Q: What does DFT (r2SCAN) give for the (10-1) surface of La2B4O9 (P-1)?
A: The ionization potential is 7.10 eV.

Q: What does r2SCAN+rVV10 give for Sr5Ca3Si4 (Pm)?
A: The formation energy is -0.54 eV/atom.

Q: What does r2SCAN+U give for BaYFe2O5 (Pmma)?
A: The largest atomic moment is 3.73 μB, the magnetisation is 0.00 T and the lead of parallel spins over the best other order is -169 meV per magnetic atom.

Task: estimate the DFT (r2SCAN) result for Ta2BC (Cmcm).
Answer: formation energy -0.74 eV/atom

Task: estimate the DFT (r2SCAN) result for FePd5N (Cmmm).
Answer: magnetic moment 0.00 μB/atom

Q: What does r2SCAN+U give for Ba2MnTiO6 (R-3m)?
A: The formation energy is -2.96 eV/atom.

Task: estimate the DFT (r2SCAN) result for a PaPd2Sn(211) slab (Fm-3m).
Answer: surface energy 1.26 J/m2

Q: What does r2SCAN+rVV10 give for KCdAs (P4/nmm)?
A: The shear modulus is 18 GPa and the Young's modulus is 46 GPa.

Task: estimate the hybrid DFT (HSE06) result for HfVF6 (Fm-3m).
Answer: largest atomic moment 2.29 μB, magnetisation 0.00 T and lead of parallel spins over the best other order -1 meV per magnetic atom

Q: What does r2SCAN+rVV10 give for an arsenic pentafluoride(10-13) slab (P63/mmc)?
A: The surface energy is 0.14 J/m2.

Q: What does r2SCAN+U+rVV10 give for ScV2O6 (Cm)?
A: The formation energy is -2.78 eV/atom.

Q: What does DFT (r2SCAN) give for Tl2ZrSe3 (P21/m)?
A: The volume is 28.8 Å³/atom.

Q: What does AFQMC on cohesion (with the RPA's size correction) give for Ga2GeSe (I-42d)?
A: The cohesive energy by AFQMC is 3.48 eV per atom and the share of the cohesive energy that comes from correlation is 45 %.

Q: What does DFT (r2SCAN) give for a Ti6PdIn(111) slab (Pm-3)?
A: The surface energy is 1.91 J/m2.

Task: estimate the DFT (r2SCAN) result for Ni5InAs (P4/mmm).
Answer: formation energy -0.17 eV/atom

Experimentally, HfMn2 (P63/mmc) has a formation enthalpy of -60.9 kJ/mol, or -0.2104 eV/atom (powder, high-temperature direct synthesis calorimetry).
Task: estimate the DFT (r2SCAN) result for HfMn2 (P63/mmc).
Answer: formation energy -0.19 eV/atom

Q: What does DFT (r2SCAN) give for Na5AgO4 (C2/m)?
A: The electronic permittivity by r2SCAN is 3.55.

Q: What does r2SCAN+rVV10 give for a pyrophosphoryl fluoride(101) slab (Cmcm)?
A: The surface energy is 0.10 J/m2.

Q: What does the RPA on formation and cohesion (on r2SCAN's orbitals) give for Ti3ZnO (Pm-3m)?
A: The cohesive energy by the RPA is 4.63 eV per atom.

Q: What does DFT (r2SCAN) give for LiCuGe (P4/nmm)?
A: The formation energy is -0.14 eV/atom.

Task: estimate the BEEF-vdW result for Ba2TeCl2 (P-3m1) (compare: mixture).
Answer: formation energy in BEEF-vdW -2.412 eV per atom, spread of the formation energy over BEEF-vdW's ensemble 0.159 eV per atom, spread of the energy above the mixture of its competing phases 2 meV per atom and share of the ensemble in which it lies below the mixture of its competing phases 0.00 %

Q: What does PBEsol+DMFT at 600 K with a fixed double counting give for C14 MgCo2 (P63/mmc)?
A: The magnetic ions' share of the states at the poorer edge of the gap by DMFT, taken as 0 if there is no gap or a wide band sets it is 0.00 %.

Q: What does DFT (r2SCAN) give for the (001) surface of HfVTc (Imma)?
A: The surface energy is 2.92 J/m2.

Q: What does DFT (r2SCAN) give for ordered Sr0.5Ca0.5Pt4B (P6/mmm)?
A: The magnetic moment is 0.00 μB/atom.

Task: estimate the DFT (r2SCAN) result for a La3Tl(111) slab (Pm-3m).
Answer: surface energy 0.75 J/m2

Task: estimate the DFT (r2SCAN) result for Sr2TeF2 (I4/mmm).
Answer: density 4.96 g/cm³, energy above competing phases 16 meV/atom and cohesive energy 4.87 eV/atom

Q: What does DFT (r2SCAN) give for HfZr2Sn4Sb2 (C2)?
A: The magnetic moment is 0.00 μB/atom.

Task: estimate the DFT (r2SCAN) result for HfTaV4 (F-43m).
Answer: bulk modulus 150 GPa

Q: What does DFT (r2SCAN) give for Fe4O5 (Cmcm)?
A: The density is 5.73 g/cm³, the energy above competing phases is 90 meV/atom, the cohesive energy is 5.16 eV/atom and the states at Fermi level is 0.23 per eV per atom.

Q: What does DFT (r2SCAN) give for LaAgZnAs2 (P3m1)?
A: The magnetic moment is 0.00 μB/atom.

Q: What does DFT (r2SCAN) give for Zr4ZnGa3 (Pmm2)?
A: The volume is 19.2 Å³/atom.

Q: What does r2SCAN+U give for monoclinic Ba2CoSi2O7?
A: The bulk modulus is 83 GPa.